crystal; symmetry; system; theory; remark; volume [Å³ per atom]; observed
ZnAg4Sr; P-6m2; -; optB88-vdW; -; 21.8; -
Ni3La2; P-3m1; -; MS-B86bl; -; 23.1; Ni3La2 (Cmce): volume = 19.68 Å³/atom (diffraction)
hexagonal NiSrO3; P63/mmc; -1.5% uniaxial deformation along [1-100]; r²SCAN+rVV10; -; 11.6; -
C28H24N2O4S4; P-1; pressurized to 1 GPa; HSE06+D3(BJ); doubtful: the cell isn't fully relaxed; 9.5; C28H24N2O4S4 (P-1) at ambient pressure: volume = 10.78 Å³/atom (296 K, diffraction)
C16H4F10N4; P-1; -; rVV10; -; 10.6; volume = 10.82 Å³/atom (100 K, diffraction)
Ga2IrBa; R-3m; -; GGA-PBEsol; -; 23.2; -
K2PbCd2Te4; C2/m; -1% uniaxial strain along [100]; HSE; -; 35.9; -
FeTlSe2; C2/m; -; r²SCAN; "not the ground state; doubtful"; 24.5; volume = 25.75 Å³/atom (diffraction)
Hg3S2Se; P63mc; -; Stillinger-Weber (force field); -; 26.1; -
trigonal BaSi2; -; -3% uniaxial deformation along [1-100]; CHGNet 0.3.0 (machine-learned potential); -; 25.7; unstrained BaSi2 (P-3m1): volume = 25.20 Å³/atom (diffraction)
Bi3S4; R-3m; -; LDA; -; 24.7; -
BaRh3Ni2; P6/mmm; -; SG4; -; 16.3; -